First-principles data

Ag1 Bi1 Zn1 [C2/m, #12], +2.4% equibiaxial strain in (010) / DFT-PBEsol / cell volume per atom: 22.3 A^3/atom
ZrPtAl [P-62m], -2% uniaxial strain along [1-100] / DFT-r2SCAN / cell volume per atom: 17.6 A^3/atom
Rb2SiH6 [Fm-3m] / r2SCAN+D3(BJ) / cell volume per atom: 14.3 A^3/atom
Pt2 Se5 Ta2 Te3 [P3m1, #156] / rVV10 / cell volume per atom: 24.8 A^3/atom
Cu2 Ge1 P1 Y1 [I4mm, #107] / DFT-HSE06 / cell volume per atom: 16.1 A^3/atom
ordered Sn₁.₅Si₁.₅N₄ [C2, #5], [001] axis strained uniaxially by +0.5% / DFT-r2SCAN / cell volume per atom: 12.1 A^3/atom
H6 Ti1 Y1 [Fm3̄m, #225] / SevenNet-l3i5 (machine-learned potential) / cell volume per atom: 15.7 A^3/atom
Au1 Ca1 Zn3 [I4mm, #107] / DFT-HSE06 / cell volume per atom: 20.0 A^3/atom
Ba1 Mg2 P2 [I4/mmm, #139] / DFT-HSE06 / cell volume per atom: 23.9 A^3/atom
Cd1 Li4 N2 [C2/m, #12], -1.2% equibiaxial strain in (0001) / r2SCAN+D4 / cell volume per atom: 10.7 A^3/atom
Ti2NbSn [Cmcm] / DFT-PBEsol / cell volume per atom: 17.5 A^3/atom
AcCd2BiO6 [R3], -2.4% biaxial strain in the (0001) plane / DFT-PBEsol / cell volume per atom: 14.9 A^3/atom
Ruddlesden-Popper Ba₄Zr₃S₁₀ [I4/mmm, #139], [110] axis strained uniaxially by -1.5% / DFT-PBEsol / cell volume per atom: 25.4 A^3/atom
In2Sn [Fm-3m] / DFT (LDA) / cell volume per atom: 28.7 A^3/atom
iridium disulfide [P4₂/mnm, #136] / SCAN / cell volume per atom: 17.2 A^3/atom [measured: IrS2 (Pnma): volume 16.54 Å³/atom (diffraction)]
CsCuC2 [P4/mmm] / DFT-HSE06 / cell volume per atom: 29.1 A^3/atom
Ca1 N2 Ti1 [I4₁/amd, #141] / DFT-HSE06 / cell volume per atom: 11.6 A^3/atom [measured: Ca1 N2 Ti1 (Pmmn): volume 13.41 Å³/atom (293 K, diffraction)]
Cs1 Sb1 Sr1 [P6₃/mmc, #194] / PBEsol+D3 / cell volume per atom: 36.5 A^3/atom
Ru7Rh2Ni [P3m1], -4.5% biaxial strain in the (0001) plane / DFT-PBEsol / cell volume per atom: 12.3 A^3/atom
ruthenium tetroxide [C2/c, #15], +2% equibiaxial strain in (001) / rev-vdW-DF2 / cell volume per atom: 15.8 A^3/atom
ordered SnSe₀.₇₅Te₀.₂₅ [Cmmm, #65], +2.4% equibiaxial strain in (010) / DFT-PBEsol / cell volume per atom: 28.7 A^3/atom
Al3 Au1 O6 [P1̄, #2], at p = 2 GPa / DFT-PBEsol / cell volume per atom: 10.0 A^3/atom
Ag1 Au3 In3 Pd2 [P6̄2m, #189], at p = 5 GPa / DFT-r2SCAN / cell volume per atom: 17.5 A^3/atom
Br2 Cl4 Se1 Tl2 [I4/mmm, #139] / DFT-r2SCAN / cell volume per atom: 28.5 A^3/atom
Co1 Ni1 Sn2 [P2₁/m, #11] / PET-OMat-S (machine-learned potential) / cell volume per atom: 16.7 A^3/atom
Cu4 Ga3 Zn1 [R3̄m, #166] / HSE03 / cell volume per atom: 13.6 A^3/atom
Ag1 Co4 [I4/m, #87] / DFT-PBEsol / cell volume per atom: 11.6 A^3/atom
Al1 La1 O1 Si1 [P6₃mc, #186], at p = 2.5 GPa / DFT-r2SCAN / cell volume per atom: 19.3 A^3/atom
V2Pt6B [Fm-3m] / MACE-MPA-0 (machine-learned potential) / cell volume per atom: 14.7 A^3/atom
C2H3N [P21/c], at 6 GPa / rVV10 / cell volume per atom: 7.7 A^3/atom [measured: C2H3N (P21/c) at ambient pressure: volume 9.72 Å³/atom (293 K, diffraction)]
LiCuAl2Se2S2 [C2] / DFT-r2SCAN / cell volume per atom: 20.5 A^3/atom
C6 Ti2 V3 W1 [C2/m, #12] / DFT-PBEsol / cell volume per atom: 9.3 A^3/atom